DFT results

| Formula | Space group | Case | expt. | Theory | Remark | Result |
|---|---|---|---|---|---|---|
| AlAg6 | R-3 | - | - | r2SCAN meta-GGA | - | formation energy -0.02 eV/atom |
| PdBaSeS | P2_1/m | - | - | r2SCAN meta-GGA | - | bulk modulus 40 GPa |
| ordered Rb2S0.5Se0.5 | R-3m | (11-20) surface plane, slab thickness = 11.0 Å | - | DFT (PBEsol) | - | electron affinity 1.67 eV |
| NiPdCo2 | I-4m2 | - | - | DFT (PBEsol) | - | bulk modulus 222 GPa |
| Ta2Ti2C3 | C2/m | (001) surface plane, slab thickness = 15.5 Å | - | rMS-RPBEl | - | density of states within about 0.2 eV of the Fermi level 0.457 states/eV per atom |
| Ba2PtAs2 | C2/m | (010) surface, 4.3 Å film | - | HSE06 hybrid DFT | - | calculated smallest direct gap 0.888 eV |
| Rh2Al5 | P63/mmc | Co substituting for Rh (9-fold site), 1 in 8 | - | SevenNet-l3i5 (machine-learned potential) | - | substitution energy 0.64 eV |
| Na3LiCa4Tl4Sn4 | P-43m | - | - | r2SCAN meta-GGA | doubtful: the k-mesh, or the interpolation on it, may be too coarse | energy of mixing from NaCaTlSn and LiCaTlSn in the F-43m structure -3.232 meV/atom |
| TlAsSe3 | P2_1 | v_As^× center, cell size N_atoms = 40 | - | HSE06 hybrid DFT | - | calculated widest gap near the Fermi level 1.555 eV; calculated gap between filled and empty levels 0.000 eV |
| PtHf3S4Te4 | P2/m | 2D form, 1L nanosheet | - | HSE06+D3(BJ) | - | work function 4.89 eV |
| InGaP2 | Cm | - | InGaP2 (alloy, F-43m): band gap 1.9 eV (295 K) | DFT (PBEsol) | - | calculated band gap 0.98 eV |
| Mg3Ir2Ag | P4/mmm | (110) surface, 6.7 Å film | - | DFT (PBEsol) | - | surface energy 1.68 J/m2 |